DFT results

formula; symmetry; system; functional; remark; result; measured
Cd4MgHgSe5Te; Cm, no. 8; -; DFT (PBEsol); -; ΔE_f -0.56 eV atom⁻¹; -
Co3Ge; Pm-3m, no. 221; -; DFT (PBEsol); without LO-TO splitting; highest optical phonon frequency at Γ 281 1/cm; -
alpha-Ta; -; ε_biax = -1% in the (111) plane; DFT-LDA; -; calculated band gap 0.00 eV; unstrained Ta (Im-3m): band gap = 0 eV (a metal, no gap)
Pd2B; Pnnm, no. 58; ε_biax = -3.6% in the (100) plane; HSE06 hybrid DFT; without LO-TO splitting; highest optical phonon frequency at Γ 621 1/cm; -
FeCu2Ga4; I4/mmm, no. 139; ε_biax = -2% in the (100) plane; HSE06 hybrid DFT; -; calculated band gap 0.00 eV; -
MgZr2Rh; P4mm, no. 99; -; optB88-vdW; -; "D(E) averaged from about 0.2 eV below to about 0.2 eV above E_F 0.516 states/eV per atom; Fermi velocity averaged over the Fermi surface 3.960 10⁵ m/s"; -
VWRhPt; Pmmm; +3% shear strain between [100] and [001]; DFT (PBEsol); -; "D(E) averaged from about 0.2 eV below to about 0.2 eV above E_F 0.547 states/eV per atom; Fermi velocity averaged over the Fermi surface 5.794 10⁵ m/s; energy difference ΔE with respect to the unstrained lattice 7.556 meV per atom; shear stress component 5.762 GPa"; -
ZrGeO4; I41/a, no. 88; ε_biax = +0.8% in the (100) plane; rigid-ion Morse (force field); -; "energy difference ΔE with respect to the unstrained lattice 1.835 meV per atom; average in-plane stress (tensile positive) 3.410 GPa"; -
BaS; P63/mmc, no. 194; -; r2SCAN meta-GGA; without LO-TO splitting; highest optical phonon frequency at Γ 254 1/cm; BaS (Fm-3m): highest zone-centre phonon = 150 cm⁻¹ (infrared reflection TO mode)
Ta2Nb2C3; R3m, no. 160; -; optPBE-vdW; -; V/N 12.6 Å^3/atom; -
Cs2NaAlBr6; Fm-3m, no. 225; -; HSE06+BSE; -; index of refraction at 589 nm (excitons included) 1.987; -
MgTiPt2; P4/mmm; -; PET-OMat-S (machine-learned potential); -; minimum optical phonon frequency ω_min at the Γ point (imaginary modes negative) 74.61 1/cm; -
Pd2PtAl; P4/mmm, no. 123; -; HSE06 hybrid DFT; -; bulk modulus B 194 GPa; -
alpha-CdSO4; Pmn21; at 8 GPa; PET-OMAD-S (machine-learned potential); -; V/N 11.2 Å^3/atom; CdSO4 (Pmn21) at ambient pressure: volume = 12.12 Å³/atom (diffraction)
Mg3Zr2TiPd6; Immm, no. 71; -; DFT (PBEsol); -; V/N 16.4 Å^3/atom; -
Ca2Ag2SeTeF2; P4mm, no. 99; -; DFT (PBEsol); -; bulk modulus B 64 GPa; -
KCaAt3; P63/mmc; -; r2SCAN meta-GGA; without LO-TO splitting; highest optical phonon frequency at Γ 227 1/cm; -
GaAl3AsSb3; R3m, no. 160; uniaxially strained by -3% along [1-100]; PBEsol0; -; calculated band gap 1.38 eV; -
Cd4Se3O; P-43m, no. 215; -; DFT (PBEsol); -; "VRH shear modulus G 13.47 GPa; E_Hill 37.65 GPa; maximum phonon frequency at Γ (simulation cell) 350.9 1/cm; energy relative to the composition-weighted average of CdSe and CdO in their F-43m forms 60.30 meV per atom; polycrystalline Poisson's ratio ν (Hill average) 0.398; v_L (polycrystal) 3.667 km s⁻¹"; -
In4AlBi5; I-4, no. 82; -; SevenNet-0 (machine-learned potential); -; "second-order elastic constant C44 12.52 GPa; maximum phonon frequency at Γ (simulation cell) 219.9 1/cm; polycrystalline Poisson's ratio ν (Hill average) 0.354; v_L (polycrystal) 2.645 km s⁻¹; isotropic aggregate V_S 1.258 km s⁻¹; elastic Debye temperature θ_D 124.0 K"; -
TaV5C3; R3, no. 146; -; DFT (PBEsol); -; "second-order elastic constant C44 81.80 GPa; polycrystalline Poisson's ratio ν (Hill average) 0.287; v_L (polycrystal) 7.107 km s⁻¹; isotropic aggregate V_S 3.882 km s⁻¹; elastic Debye temperature θ_D 577.2 K"; -
TaNb2C2; C2/m; -; r2SCAN meta-GGA; -; V/N 12.9 Å^3/atom; -
ScSbGa2O6; Pcc2, no. 27; -; DFT (PBEsol); -; "mean high-frequency relative permittivity 4.876; mean long-wavelength refractive index 2.208"; -
NaS; P-1, no. 2; -; r2SCAN meta-GGA; -; "D_calc 1.881 g/cm^3; mean nearest-neighbor separation 2.463 Å; cell parameter a 4.521 Å; lattice parameter b 4.921 Å; c-axis lattice parameter 5.427 Å; average distance from the S site to its first coordination shell 2.142 Å"; NaS (α, Na2O2 type, P-62m): density = 2.01 g/cm³